{"compound": "LaLuO3", "space_group": "P3m1", "method": "HSE", "calculated bandgap energy [eV]": 5.7, "expt.": "LaLuO3 (perovskite, Pnma): optical gap = 5.6 eV"}
{"compound": "K2ZrWO6", "space_group": "P4/mmm", "system": "-0.8% biaxial strain in the (100) plane", "method": "PET-MAD-S 1.6 (machine-learned potential)", "V/N [Å³ per atom]": 13}
{"compound": "ordered Sn0.5Si0.5O2", "space_group": "I41/amd", "method": "r²SCAN", "electron band mass [mₑ]": 0.29}
{"compound": "MgZnSi2O6", "space_group": "Cm", "system": "on the lattice of MgZnGe2O6", "method": "GGA-PBEsol", "electron band mass [mₑ]": 0.32}
{"compound": "InAlO3", "space_group": "R32", "system": "-3% biaxial strain in the (0001) plane", "method": "PET-MAD-S 1.6 (machine-learned potential)", "V/N [Å³ per atom]": 10}
{"compound": "ordered InP0.6As0.4", "space_group": "Cm", "system": "+1.2% uniaxial strain along [010]", "method": "GGA-PBEsol", "remark": "doubtful: the gap is so narrow that the bands may be crossed or inverted", "calculated bandgap energy [eV]": 0.1, "expt.": "InP0.6As0.4 (alloy, F-43m): band gap = 0.93 eV (film, 4 K, photoluminescence)"}
{"compound": "CdIn2O4", "space_group": "Fd-3m", "system": "on the lattice of CdGa2O4", "method": "PBE+D3(BJ)", "remark": "doubtful", "hole effective mass mh* harmonically averaged over directions [mₑ]": 1.493}
{"compound": "B11 TiAg", "space_group": "P4/nmm", "system": "+0.75% uniaxial strain along [100]", "method": "TPSS", "average DOS within approximately ±0.2 eV of the Fermi level [states/eV per atom]": 0.443, "mean Fermi velocity ⟨vF⟩ [10⁵ m/s]": 4.168, "strain energy per atom [meV atom⁻¹]": 0.446, "σ_uniaxial (tensile > 0) [GPa]": 1.196}
{"compound": "NbW", "space_group": "I41/amd", "system": "-3% biaxial strain in the (110) plane, other dimensions held", "method": "GGA-PBE", "mean nearest-neighbor separation [Å]": 2.718, "d_min(Nb–first shell) [Å]": 2.718, "first-shell Nb bond distance (max.) [Å]": 2.774}
{"compound": "FePd", "space_group": "R-3m", "method": "MEAM (force field)", "modulus of rigidity (Hill average) [GPa]": 47.57, "Hill-averaged Young's modulus [GPa]": 130.5, "c11 [GPa]": 292.8, "c12 [GPa]": 161.7, "c13 [GPa]": 114.7, "c33 [GPa]": 203.1}
{"compound": "Zn2InAl3O8", "space_group": "Cm", "system": "-1.5% biaxial strain in the (010) plane", "method": "GGA-PBE", "lattice parameter a [Å]": 16.99, "b lattice parameter [Å]": 3.226, "c [Å]": 5.460, "D_calc [g cm⁻³]": 5.077, "mean nearest-neighbor separation [Å]": 1.913, "d_min(Al–first shell) [Å]": 1.821}
{"compound": "Ni2Cu2InGa", "space_group": "P-6m2", "method": "MACE-MPA-0 (machine-learned potential)", "V/N [Å³ per atom]": 14}
{"compound": "K4CdP2", "space_group": "R-3m", "system": "+1.6% uniaxial strain along [11-20], other dimensions held", "method": "r²SCAN", "mean nearest-neighbor separation [Å]": 2.917, "d_min(K–first shell) [Å]": 3.237, "first-shell K bond distance (max.) [Å]": 4.002}
{"compound": "InSc4Al2N7", "space_group": "I4mm", "method": "GGA-PBE", "remark": "doubtful: the gap is so narrow that the bands may be inverted", "hole effective mass mh* harmonically averaged over directions [mₑ]": 0.586}
{"compound": "TiPdSi2", "space_group": "Pmn21", "method": "PET-MAD-S 1.6 (machine-learned potential)", "V/N [Å³ per atom]": 14}
{"compound": "Fe2Pt2Ni3", "space_group": "I4/mmm", "method": "GGA-PBEsol", "calculated bandgap energy [eV]": 0.0}
{"compound": "NaLiMg2F6", "space_group": "Amm2", "method": "MS2", "remark": "doubtful", "hole effective mass mh* harmonically averaged over directions [mₑ]": 2.260}
{"compound": "ZrTiGeSi3", "space_group": "C2", "method": "LDA", "V/N [Å³ per atom]": 15}
{"compound": "HCdOCl", "space_group": "P63mc", "system": "+2.4% uniaxial strain along [11-20]", "method": "GGA-PBE", "remark": "without LO-TO splitting", "maximum zone-center phonon frequency (no LO-TO splitting) [cm-1]": 3644}
{"compound": "Ti2S3Se", "space_group": "P3m1", "system": "on the lattice of Zr2S3Se", "method": "PBE+D3(BJ)", "mean nearest-neighbor separation [Å]": 2.497, "avg. NN distance at the Ti site (6 neighbors) [Å]": 2.512}
{"compound": "ordered In0.75Ga0.25N", "space_group": "Cm", "system": "-1.2% biaxial strain in the (100) plane", "method": "GFN1-xTB (tight binding)", "strain energy per atom [meV atom⁻¹]": 2.192, "mean in-plane stress σ∥ (positive = tensile) [GPa]": -1.845}
{"compound": "rutile NbO2", "space_group": "P42/mnm", "method": "RPBE", "remark": "doubtful: it includes the strain energy of another functional's geometry", "ΔHf [eV/atom]": -2.3, "expt.": "formation enthalpy = -797 kJ/mol (rutile type)"}
{"compound": "Zr2N2O", "space_group": "I4/mmm", "method": "r²SCAN", "ΔHf [eV/atom]": -2.4}
{"compound": "LuScFe4O8", "space_group": "C2/m", "method": "PET-OMat-S (machine-learned potential)", "remark": "not the ground state", "V/N [Å³ per atom]": 12}
{"compound": "KTlI2", "space_group": "P-3m1", "method": "GGA-PBEsol", "D_calc [g cm⁻³]": 4.884, "mean nearest-neighbor separation [Å]": 3.479, "lattice parameter a [Å]": 4.825, "c [Å]": 8.387, "avg. NN distance at the I site (6 neighbors) [Å]": 3.487}
{"compound": "HfTiSiGeO8", "space_group": "I-4m2", "system": "on the lattice of HfZrSiGeO8", "method": "GGA-PBE", "remark": "doubtful", "electron band mass [mₑ]": 3.58}
{"compound": "ordered Ge1.5Si1.5N4", "space_group": "P-6", "system": "-1% biaxial strain in the (0001) plane", "method": "HSE06@PBE", "calculated direct band gap [eV]": 4.933}
{"compound": "Fe9PtPdNi", "space_group": "Amm2", "system": "-1.5% biaxial strain in the (100) plane", "method": "GGA-PBEsol", "remark": "doubtful", "strain energy per atom [meV atom⁻¹]": 2.133}
{"compound": "mu-phase Ta7Fe6", "system": "spins alternating (0001) planes", "method": "GGA-PBE", "average DOS within approximately ±0.4 eV of the Fermi level [states/eV per atom]": 1.038, "max. atomic spin moment ms [μB]": 1.438, "ΔE relative to the FM-initialized calculation [meV per Fe atom]": -0.18}
{"compound": "FeCo5Pd2", "space_group": "P3m1", "method": "LDA", "ΔHf [eV/atom]": 0.1}
{"compound": "Ti2RuAl3", "space_group": "I-4m2", "method": "PET-OMat-S (machine-learned potential)", "V/N [Å³ per atom]": 16}
{"compound": "hexagonal GeSb4Te7", "space_group": "P-3m1", "system": "+2.4% biaxial strain in the (0001) plane", "method": "r2SCAN+rVV10", "calculated bandgap energy [eV]": 0.3, "expt.": "GeSb4Te7 (amorphous): optical gap = 0.5 eV (film, optical transmission)"}